DFT results

trigonal Se | HSE06@PBE | theoretical direct band gap 1.857 eV [measured: smallest direct gap = 1.95 eV (at an unstated temperature)]
Nb3MoS2Se6 (P3m1) | GFN1-xTB (tight binding) (remark: doubtful: it relaxed to a cell whose proportions differ from the given one's by over 8%; without LO-TO splitting) | highest-frequency Γ mode without LO–TO splitting 350 cm-1
Ge2PbSi (R3m) | WC | density of states N(E) averaged over approximately E_F ± 0.2 eV 0.147 states/eV per atom
Si6GeC5 (P31m) | DFT-PBE (remark: doubtful) | average electron effective mass 0.32 m0
half-Heusler LuNiSb, biaxially strained by +2.4% in the (111) plane | DFT-PBEsol (remark: without LO-TO splitting) | highest-frequency Γ mode without LO–TO splitting 201 cm-1
Hf2MoN3 (P-3m1), biaxially strained by -1.2% in the (0001) plane | DFT-r2SCAN | a-axis lattice constant 3.160 Å | lattice parameter c 7.622 Å | theoretical density 12.47 g/cm^3 | nearest-neighbor distance averaged over all atoms 2.203 Å | shortest N–neighbor distance in the first coordination shell 2.183 Å | d_max from N to its first coordination shell 2.263 Å
BaO6SrZr2 (Pmm2) | SevenNet-l3i5 (machine-learned potential) | volume 15 Å^3/atom
CdS2Sn (P4/mmm) | DFT-r2SCAN | formation energy -0.5 eV per atom
As7Cr3Gd2Mn9 (P-6) | PBE+U | volume 15 Å^3/atom
Al3Ti3C4 (P3m1), on the lattice of Hf3Ti3C4 | DFT-PBE | density of states N(E) averaged over approximately E_F ± 0.2 eV 0.582 states/eV per atom
marcasite FeS2 (Pnnm) | MS2 (remark: doubtful: it includes the strain energy of another functional's geometry) | formation energy -0.7 eV per atom [measured: formation enthalpy = -169.4 kJ/mol, or -0.5852 eV/atom (marcasite, 298 K)]
Hf2O8SiZr (P2) | DFT-PBE | average electron effective mass 0.93 m0
SeTe3W2 (P3m1), 4.5 GPa | PBE+D3(BJ) | theoretical band gap E_g 0.4 eV
Al4As3P (Pmm2), biaxially strained by +3% in the (001) plane | r²SCAN+D3(BJ) | volume 23 Å^3/atom
SnTe, sheet | DFT-PBE (remark: without LO-TO splitting) | highest-frequency Γ mode without LO–TO splitting 160 cm-1
Ge2SiSn (Fmm2), +3% equibiaxial strain in (001), other strain components zero | GFN1-xTB (tight binding) | strain energy per atom 21.39 meV per atom | mean in-plane stress σ_∥ (positive = tensile) 3.930 GPa